Calculated properties

Crystal, Symmetry, Case, Theory, Remark, Result, experimental value
YFe2SiP, I4mm, -, TM, -, density of states N(E) averaged over approximately E_F ± 0.2 eV 0.538 states/eV per atom, -
Ag₂CdGeS₂Te₂, "C2, No. 5", -, HSE, -, cell parameter a 13.51 Å; lattice constant b 5.977 Å; unit cell dimension c 5.963 Å; density ρ 5.458 g cm⁻³; average nearest-neighbour interatomic distance 2.459 Å; cell angle beta (conventional cell) 114.5 degrees, -
VWCN, "P3m1, No. 156", "+1.6% uniaxial strain along [11-20], other dimensions held", vdW-DF-cx, -, calculated energy gap 0.00 eV, -
pyrochlore cadmium niobate, -, -, GGA-PBEsol, without LO-TO splitting, highest phonon wavenumber at q = 0 (without LO–TO splitting) 877 cm⁻¹, -
RuAlCl₆, "R-3m, No. 166", -1% uniaxial strain along [0001], HSE, not the ground state, net magnetization 0.00 μ_B/atom, -
CuAgZnGeS₄, "I-4, No. 82", on the lattice of CuAgZnSnS4, GGA-PBEsol, -, lowest zone-center optical phonon frequency (negative if imaginary) 60.68 cm⁻¹, -
ThSe₂Cl₂, "C2/m, No. 12", -, optB86b-vdW, -, m_e* 0.45 m0, -
hexagonal Mn₃Ge, -, -, LDA+SOC, -, density of states N(E) averaged over approximately E_F ± 0.2 eV 1.463 states/eV per atom; maximum site-projected spin moment 1.864 μ_B; maximum on-site orbital magnetic moment (absolute value) 0.028 μ_B, "ordered moment 2.2 μB (hexagonal, breathing kagome, for Mn, 10 K, polarized neutron diffraction)"
Ta5Pd2, I4/mmm, +2.4% biaxial strain in the (001) plane, OFR2, -, density of states N(E) averaged over approximately E_F ± 0.2 eV 0.895 states/eV per atom; E_strained − E_unstrained 15.51 meV atom⁻¹; half-trace of the in-plane stress tensor (compression negative) 5.623 GPa, -
ordered Mg₀.₄Cd₀.₆Se₀.₄Te₀.₆, "Imm2, No. 44", at 2 GPa, GGA-PBEsol, -, lowest zone-center optical phonon frequency (negative if imaginary) 26.08 cm⁻¹, -
ordered BaS₀.₂₅Se₀.₇₅, "P4/mmm, No. 123", on the lattice of Sr4SSe3, DD-RSH-CAM, -, calculated minimum direct energy gap 2.982 eV, -
Rb2CdZnF6, Fm-3m, -, HSE, -, calculated energy gap 5.60 eV, -
Y2PdNiAl4, Amm2, -, GGA-PBEsol, -, Debye temperature from elastic constants 407.6 K, -
SrPb3S4, R-3m, -, SevenNet-0 (machine-learned potential), -, heat of formation -0.94 eV per atom, -
La2AlSbTe6, Cm, -, HSE06+D3(BJ), -, mean atomic volume 33.5 Å^3/atom, -
α-NaFeO2-type SrHfN₂, -, -, r²SCAN, -, mean atomic volume 14.2 Å^3/atom, -
Sr3CaPt4Ga2, C2, -, MACE-MPA-0 (machine-learned potential), -, transverse wave speed c_T in a polycrystalline solid 1.904 km/s; Debye temperature from elastic constants 220.8 K, -
lanthanum oxyselenide, "I4/mmm, No. 139", "+1% biaxial strain in the (001) plane, other dimensions held", GGA-PBEsol, -, E_strained − E_unstrained 2.318 meV atom⁻¹; half-trace of the in-plane stress tensor (compression negative) 1.994 GPa, -
SrCaCd2, Fm-3m, on the lattice of SrCaAg2, r²SCAN, -, density of states N(E) averaged over approximately E_F ± 0.2 eV 0.626 states/eV per atom; average electron speed at the Fermi level 6.511 10⁵ m/s; direction-averaged ω_p 5.494 eV; directionally averaged resistivity–mean free path product 12.22 10⁻¹⁶ Ω m², -
ordered Mg₀.₂₅Cd₀.₇₅Se₀.₂₅S₀.₂₅Te₀.₅, "Pm, No. 6", -, HLE16, -, "orientationally averaged electronic relative permittivity ε_r,∞ 5.029; n_∞ (orientational average) 2.243", -
ordered HgSe₀.₄Te₀.₆, "R3m, No. 160", -, GGA-PBEsol, -, C44 12.06 GPa; Hill-averaged Poisson ratio 0.360; longitudinal acoustic velocity (polycrystalline average) 2.816 km/s; transverse wave speed c_T in a polycrystalline solid 1.315 km/s; Debye temperature from elastic constants 138.6 K, -
SnGe₇Si₄, "P3m1, No. 156", -, HSE, doubtful: the gap is so narrow that the bands may be inverted, m_e* 0.09 m0, -
Li₂MgGeSeS₃, "P1, No. 1", -, GGA-PBEsol, doubtful, hole effective mass m_h* harmonically averaged over directions 0.703 m0, -
InGa5As6, P3m1, -, r²SCAN, -, m_e* 0.04 m0, -
ordered Mg₀.₂₅Hg₀.₂₅Zn₀.₅Se, "I-42m, No. 121", -, GGA-PBEsol, -, m_e* 0.09 m0, -
3R-tungsten(IV) sulfide, "R3m, No. 160", -0.8% uniaxial strain along [1-100], HSE06+D3, without LO-TO splitting, highest phonon wavenumber at q = 0 (without LO–TO splitting) 459 cm⁻¹, "unstrained WS2 (P63/mmc): highest zone-centre phonon 438.3 cm⁻¹ (powder, 300 K, infrared reflectance)"
ordered Hf₁.₅Zr₀.₂₅Ti₀.₂₅Pd, "I4mm, No. 107", -, GGA-PBEsol, -, heat of formation -0.50 eV per atom, -
W₂Nb, "Cmcm, No. 63", +2.4% biaxial strain in the (100) plane, HISS+SOC, -, mean atomic volume 16.8 Å^3/atom, -
Sr₂AsCl, "R-3m, No. 166", -, AM05, -, lowest zone-center optical phonon frequency (negative if imaginary) 88.08 cm⁻¹, -
W2TiS5Te, Cm, -, HSE06+D3(BJ), -, m_e* 1.28 m0, -
Mo₂SnN, "R3m, No. 160", -, GGA-PBEsol, -, lowest zone-center optical phonon frequency (negative if imaginary) 88.73 cm⁻¹, -
BiAsTe₂S, "P2/m, No. 10", -, LDA, -, lowest zone-center optical phonon frequency (negative if imaginary) 40.88 cm⁻¹, -